MnGe (P213) was studied in PBEsol, where its magnetic moment equals 1.0 μB/atom. In experiments on it, the saturation moment per atom is 1 μB (cubic B20 (FeSi type), ceramic, high-field magnetisation).
HfNbVTiO8 (Pmmm) was studied in r2SCAN, where its magnetic moment equals 0.2 μB/atom.